Simulation summary

compound	space group	system	method	result	experiment
CoMoAs2	P63/mmc	-	r2SCAN meta-GGA	a-axis lattice constant 3.443 Å; c-axis length 11.55 Å; density ρ 8.537 g cm⁻³; mean NN distance 2.408 Å; mean separation ⟨d⟩ between cobalt and its 6 closest neighbors 2.355 Å	-
Ti3Sn	Pm-3m	-	r2SCAN meta-GGA	a-axis lattice constant 4.157 Å; density ρ 6.065 g cm⁻³; mean NN distance 2.939 Å; mean separation ⟨d⟩ between tin and its 12 closest neighbors 2.939 Å	Ti3Sn (P63/mmc): density 6 g/cm³
bct tin	I4/mmm, tetragonal	-	GGA-PBEsol	a-axis lattice constant 3.909 Å; c-axis length 3.434 Å; density ρ 7.512 g cm⁻³; mean NN distance 3.254 Å; mean separation ⟨d⟩ between tin and its 10 closest neighbors 3.290 Å	a = 3.182, c = 5.831 Å (diffraction); Sn (white tin (tetragonal), I41/amd): density 7.31 g/cm³
YCoFeGe₂	I4̄m2, tetragonal	-	r2SCAN meta-GGA	a-axis lattice constant 3.982 Å; c-axis length 9.862 Å; density ρ 7.410 g cm⁻³; mean NN distance 2.465 Å; mean separation ⟨d⟩ between germanium and its 5 closest neighbors 2.366 Å	-
gallium selenide	-	isolated sheet, parallel bilayer, Se-on-Se stacking	HSE06+D3	a-axis lattice constant 3.766 Å; mean NN distance 2.453 Å; thickness between the outermost atoms 13.50 Å; distance between the centres of the two layers 8.750 Å	-
NiAs-type SnCu	-	-	r2SCAN meta-GGA	a-axis lattice constant 4.143 Å; c-axis length 5.004 Å; density ρ 8.135 g cm⁻³; mean NN distance 2.601 Å; mean separation ⟨d⟩ between tin and its 6 closest neighbors 2.700 Å	a = 4.198, c = 5.096 Å (NiAs type)
vanadium ditelluride	P3̄m1, trigonal	-	rVV10	a-axis lattice constant 3.759 Å; c-axis length 6.552 Å; density ρ 6.340 g cm⁻³; mean NN distance 2.746 Å; mean separation ⟨d⟩ between vanadium and its 6 closest neighbors 2.746 Å	a = 3.689, c = 6.405 Å (CdI2 type)
ZrIr₂Si	Cmcm, orthorhombic	-	r2SCAN meta-GGA	a-axis lattice constant 3.728 Å; b-axis length 9.656 Å; c-axis length 6.913 Å; density ρ 13.45 g cm⁻³; mean NN distance 2.511 Å; mean separation ⟨d⟩ between silicon and its 9 closest neighbors 2.569 Å	-
LuTaN₂	P6₃/mmc, hexagonal	-	r2SCAN meta-GGA	a-axis lattice constant 3.138 Å; c-axis length 10.91 Å; density ρ 13.71 g cm⁻³; mean NN distance 2.254 Å; mean separation ⟨d⟩ between lutetium and its 6 closest neighbors 2.296 Å	-
silver gallium selenide	P4̄m2, tetragonal	-	HSE06 hybrid DFT	a-axis lattice constant 3.969 Å; c-axis length 6.367 Å; density ρ 5.554 g cm⁻³; mean NN distance 2.494 Å; mean separation ⟨d⟩ between selenium and its 4 closest neighbors 2.548 Å	AgGaSe2 (chalcopyrite, I-42d): density 5.84 g/cm³ (X-ray)
antiperovskite Sr₃SnO	Pm3̄m, cubic	-	r2SCAN meta-GGA	a-axis lattice constant 5.147 Å; density ρ 4.842 g cm⁻³; mean NN distance 2.787 Å; mean separation ⟨d⟩ between tin and its 12 closest neighbors 3.639 Å	a = 5.12 Å (perovskite type, X-ray diffraction), density 4.78 g/cm³ (perovskite type)
TiPtSi	Pnma, orthorhombic	-	r2SCAN meta-GGA	a-axis lattice constant 6.356 Å; b-axis length 3.795 Å; c-axis length 7.350 Å; density ρ 10.15 g cm⁻³; mean NN distance 2.470 Å; mean separation ⟨d⟩ between titanium and its 15 closest neighbors 2.950 Å	a = 6.335, b = 3.801, c = 7.336 Å (powder XRD, on the paper's own axes)
Y₂RuZnC	P4/mmm, tetragonal	-	r2SCAN meta-GGA	a-axis lattice constant 4.952 Å; c-axis length 3.870 Å; density ρ 6.234 g cm⁻³; mean NN distance 2.393 Å; mean separation ⟨d⟩ between carbon and its 2 closest neighbors 1.935 Å	-
MnCoSi	Pnma, orthorhombic	-	GGA-PBEsol	a-axis lattice constant 5.613 Å; b-axis length 3.599 Å; c-axis length 6.778 Å; density ρ 6.888 g cm⁻³; mean NN distance 2.308 Å; mean separation ⟨d⟩ between manganese and its 15 closest neighbors 2.703 Å	a = 5.819, b = 3.691, c = 6.853 Å (diffraction, on the paper's own axes)
NiZn₃	I4/mmm, tetragonal	-	r2SCAN meta-GGA	a-axis lattice constant 3.611 Å; c-axis length 7.738 Å; density ρ 8.387 g cm⁻³; mean NN distance 2.554 Å; mean separation ⟨d⟩ between nickel and its 12 closest neighbors 2.615 Å	-
vanadium aluminum carbide MAX phase	-	-	r2SCAN meta-GGA	a-axis lattice constant 2.886 Å; c-axis length 13.12 Å; density ρ 4.944 g cm⁻³; mean NN distance 2.190 Å; mean separation ⟨d⟩ between aluminum and its 12 closest neighbors 2.803 Å	a = 2.911, c = 13.101 Å (single crystal, single-crystal X-ray diffraction), density 4.8 g/cm³ (211 MAX phase)